We ran HSE06 hybrid DFT on Li2InGaS4 in I-4 and found that its theoretical smallest direct gap is 3.690 eV and its hole conductivity effective mass (directional harmonic mean) is 0.685 m_0.

We ran mBJ on ScRhTe in F-43m (+2.25% biaxial strain in the (001) plane) and found that its theoretical smallest direct gap is 0.806 eV.

We ran HSE06 hybrid DFT on InGa3SbAs3 in Amm2 (at 1 GPa) and found that its theoretical smallest direct gap is 0.763 eV.

We ran DFT (PBEsol) on Cd2Be2S3Se in R3m (-1.5% strain applied along the [1-100] axis) and found that its theoretical smallest direct gap is 1.513 eV.

We ran TPSS on Al2B3N4P in Imm2 and found that its theoretical smallest direct gap is 1.087 eV.

When AlB4As5 in R3m is calculated with HSE06 hybrid DFT, the theoretical smallest direct gap is 1.625 eV.

We ran M05 on InAlPAs in Pmm2 (-1.5% uniaxial strain along [001]) and found that its theoretical smallest direct gap is 2.514 eV.

When YN in P63/mmc (+1.5% shear strain between [1-100] and [11-20]) is calculated with HSE06 hybrid DFT, the theoretical smallest direct gap is 1.977 eV. When unstrained YN (Fm-3m) is measured, the smallest direct gap is 1.45 eV (powder, optical absorption edge).

We ran HSE06 hybrid DFT on chalcopyrite lithium gallium diselenide and found that its theoretical smallest direct gap is 3.184 eV. Measurements on LiGaSe2 (I-42d) find a band gap of 3.4 eV (powder, optical band gap).

We ran DSH on InSe in C2/m and found that its theoretical smallest direct gap is 2.221 eV. Experimentally, InSe (hexagonal layered) has a smallest direct gap of 1.4 eV.

We ran DD-RSH-CAM on antifluorite dilithium sulfide in Fm-3m and found that its theoretical smallest direct gap is 6.274 eV.

We ran HSE12+SOC on Li2YO6I in R-3 (at 4 GPa) and found that its theoretical smallest direct gap is 5.867 eV.